First-principles data

Crystal; Symmetry; Case; experimental value; Theory; Remark; Result
HfZrGe2O8; Cm; at 20 GPa; -; DFT-r2SCAN; -; "unit-cell parameter a 10.34 angstrom; b-axis lattice constant 3.733 angstrom; c 7.462 angstrom; mass density 6.717 g/cm^3; mean NN distance 1.856 angstrom; shortest center-to-vertex distance in the O coordination polyhedron 1.805 angstrom"
tungstia; Pm-3m; biaxially strained by +2.4% in the (111) plane; unstrained WO3 (P21/c): smallest direct gap = 3.5 eV (direct optical gap, photoelectrochemical); DFT-HSE06; -; "calculated Eg^dir 2.624 eV; E(ε) − E(0) 16.16 meV per atom; average in-plane normal stress (+ tensile, − compressive) 7.933 GPa"
Na2YBiO4; P2/m; at 2.5 gigapascals; -; DFT-r2SCAN; -; "unit-cell parameter a 5.804 angstrom; b-axis lattice constant 3.427 angstrom; c 5.976 angstrom; mass density 6.060 g/cm^3; mean NN distance 2.348 angstrom; shortest center-to-vertex distance in the Bi coordination polyhedron 2.378 angstrom"
VNbWC3; I4mm; uniaxial strain ε = +1.5% along [100]; -; r2SCAN+SOC; -; "average DOS within approximately ±0.2 eV of the Fermi level 0.463 states/eV per atom; E(ε) − E(0) 3.309 meV per atom; σ (uniaxial, tension positive) 6.895 GPa"
Rh2PtNiAl4; R-3m; -; -; optB88-vdW; -; mean atomic volume 14 Å3/atom
HgZn4Se4Te; Imm2; -; -; PET-OMAD-S (machine-learned potential); without LO-TO splitting; highest optical phonon frequency at Γ 220 cm⁻¹
LaRu2Sb2; I4/mmm; -; -; MS-PBEl; -; average DOS within approximately ±0.2 eV of the Fermi level 0.439 states/eV per atom
WTaPd4; P4/mmm; -; -; DFT-r2SCAN; -; c-axis resistivity–mean free path product 12.60 10⁻¹⁶ Ω m²
Li3YSc2S3Te3; P31m; -0.8% biaxial strain in the (10-10) plane; -; DFT-PBEsol; -; lowest zone-centre optic mode frequency (negative when imaginary) 57.37 cm⁻¹
ordered Sn0.375Si0.125Ge0.5; Amm2; biaxially strained by -0.5% in the (100) plane; -; MACE-MPA-0 (machine-learned potential); -; mean atomic volume 27 Å3/atom
IrPt7; Fm-3m; -; -; optB86b-vdW; -; average DOS within approximately ±0.2 eV of the Fermi level 1.751 states/eV per atom
wurtzite BeO; P63mc; -; volume = 6.90 Å³/atom (diffraction); r2SCAN-L; -; mean atomic volume 7 Å3/atom
ordered Ga0.75Al0.25N; R3m; uniaxial strain ε = +0.8% along [11-20]; -; r2SCAN+rVV10; -; "E(ε) − E(0) 0.666 meV per atom; σ (uniaxial, tension positive) 2.400 GPa"
Au2HgGeTe4; I-42m; uniaxial strain ε = +0.5% along [100]; -; AM05; -; average DOS within approximately ±0.2 eV of the Fermi level 0.150 states/eV per atom
Bi3SbS4Te2; Pm; -; -; r2SCAN+D3(BJ); -; bulk modulus B 32 GPa
LiCuIn2Te3Se; Cm; -; -; DFT-PBEsol; -; heat of formation -0.4 eV/atom
RbHI2; I4/mcm; -; -; DFT-r2SCAN; -; static dielectric constant ε0 9
W5Pt; Cmmm; -; -; DFT-HSE06; -; average DOS within approximately ±0.2 eV of the Fermi level 0.577 states/eV per atom
SrPb5Te6; C2/m; -; -; RS-DDH; -; calculated Eg^dir 1.389 eV
Ca3Zn3S4Te2; P3m1; -; -; DFT-r2SCAN; -; mean atomic volume 28 Å3/atom
WIrCu; P4/nmm; fixed RuIrCu cell; -; DFT-PBEsol; -; "average DOS within approximately ±0.2 eV of the Fermi level 0.635 states/eV per atom; orientationally averaged unscreened plasma frequency 6.147 eV; in-plane Drude plasma frequency 6.833 eV; c-axis unscreened plasma energy 4.468 eV; bulk resistivity × MFP, directional mean 7.415 10⁻¹⁶ Ω m²; (ρλ)_ab 5.971 10⁻¹⁶ Ω m²"
HfPtS3Se; Cm; -; -; rVV10; -; lowest zone-centre optic mode frequency (negative when imaginary) 68.21 cm⁻¹
Sc2Ir; I4/mmm; -; -; DFT (LDA); -; heat of formation -0.7 eV/atom
ordered ScTe0.5S0.5; P6_3/mmc; -; -; DFT-r2SCAN; -; heat of formation -1.8 eV/atom